DFT results

PBEsol predicts that rhombohedral Ti2Sn3C5 (R3m) has a static relative permittivity of 19.6.

PBEsol gives orthorhombic Nb5Ni (Cmmm) (-1% biaxial strain in the (001) plane) a minimum optical phonon frequency ω_min at the Γ point (imaginary modes negative) of 100.2 cm⁻¹.

LDA gives KTaF6 (R-3) a mean clamped-ion dielectric constant of 1.739, an orientationally averaged refractive index in the long-wavelength limit of 1.319 and a birefringence (n_e − n_o) of 0.000.

r2SCAN predicts that tetragonal Sc3Ni2Cd (P4/mmm) (remark: without LO-TO splitting) has a highest optical phonon frequency at Γ of 257 cm⁻¹.

PBEsol gives rhombohedral TiV2MoO6 (R3) (-1.2% biaxial strain in the (11-20) plane) a mean atomic volume of 9.9 Å^3/atom.

OFR2 predicts that TiPdNiAl (F-43m) has a mean atomic volume of 13.7 Å^3/atom.

PET-OMat-S (machine-learned potential) gives tetragonal MgLaPd2Al (I-4m2) a B_0 of 80 GPa.

r2SCAN gives AuBiS2 (R-3m) (+0.75% biaxial strain in the (0001) plane) a strain energy per atom of 0.498 meV per atom and a ⟨σ_∥⟩ (tension positive) of 0.371 GPa.

r²SCAN+D3(BJ) predicts that alpha-Bi2Te3 (at 6 GPa) has a dilatation ΔV/V of -11.97 %.

In experiments on ZnTe (cubic, F-43m), the band gap is 2.2 eV (298 K). DD-RSH-CAM predicts that trigonal ZnTe (P-3m1) has a theoretical direct band gap of 2.002 eV.

PET-OMat-S (machine-learned potential) gives hexagonal SnCu (P6/mmm) a heat of formation of 0.04 eV atom⁻¹.

HSE03 gives hexagonal Nd2AuZnSi2 (P-6m2) (at 6 GPa) (remark: doubtful: the run may have ended in a false, metastable or unconverged electronic or spin state) a largest atomic spin magnetic moment of 3.480 Bohr magnetons.

Experiment gives Ba2BiTaO6 (R-3) a band gap of 3.2 eV (film, 40 nm, optical absorption). DSH gives rhombohedral double perovskite Ba2BiTaO6 a theoretical direct band gap of 4.359 eV.

r2SCAN gives tetragonal Rb2MgGeTe4 (I-42m) (-1.6% biaxial strain in the (100) plane) a strain energy per atom of 2.550 meV per atom and a ⟨σ_∥⟩ (tension positive) of -0.727 GPa.

r²SCAN-L gives 2H-TaS2 a D(E) averaged from about 0.2 eV below to about 0.2 eV above E_F of 0.801 states/eV per atom.

r2SCAN gives cubic TaPtCuZn (F-43m) (remark: without LO-TO splitting) a highest optical phonon frequency at Γ of 174 cm⁻¹.

LDA gives trigonal Na2PdC2 (P-3m1) (-1.2% uniaxial strain along [0001]) a strain energy per atom of 3.168 meV per atom and a σ (uniaxial, tension positive) of -5.052 GPa.

mTASK predicts that cubic Fr2NaGaF6 (Fm-3m) has an electron band mass of 0.63 m0.

MACE-MPA-0 (machine-learned potential) predicts that tetragonal Ba3InO5 (I4/mcm) has a mean atomic volume of 19.2 Å^3/atom.

OFR2 gives cubic MgTiCuZn (F-43m) (at 20 GPa) a D(E) averaged from about 0.2 eV below to about 0.2 eV above E_F of 0.458 states/eV per atom and an average electron speed at the Fermi level of 4.593 10⁵ m/s.

PBEsol predicts that tetragonal K3InI4 (I4/mmm) (+3% uniaxial strain along [100]) has a theoretical band gap of 2.10 eV.

PBEsol gives tetragonal MgZn2O3 (I4/mmm) (+0.75% biaxial strain in the (001) plane) a strain energy per atom of 0.590 meV per atom and a ⟨σ_∥⟩ (tension positive) of 1.852 GPa.

Experiment gives CaO (cubic, Fm-3m) a formation enthalpy of -634.9 kJ/mol (298 K). PBEsol gives cubic CaO (F-43m) a heat of formation of -2.84 eV atom⁻¹.

HSE06+BSE predicts that wurtzite-derived Mg2PN3 (+2% biaxial strain in the (100) plane, other dimensions held) has a ground-state direct-exciton binding energy of 0.558 eV, a lowest bright exciton energy of 5.114 eV and a real part of the complex refractive index at 589 nm with excitonic effects of 2.140.